Calculations on HgCs2Se2 [Pbam, no. 55] with PBE yield an E_f of -0.9 eV atom⁻¹. With r2SCAN0, we obtain for hematite (iron(III) oxide) a rigidity modulus μ of the isotropic aggregate of 104 GPa, an isotropic Young's modulus of 273 GPa, an aggregate Poisson's ratio of 0.308, an elastic constant C11 of 401 GPa, an elastic constant C12 of 188 GPa and an elastic constant C13 of 154 GPa. Measurements on it find a shear modulus of 93 GPa (trigonal, 293 K, polycrystal average from single-crystal data), a Young's modulus of 275 GPa (hematite), a Poisson's ratio of 0.28 (hematite) and a C11 of 355.9 GPa (single crystal, 298 K, ultrasonic).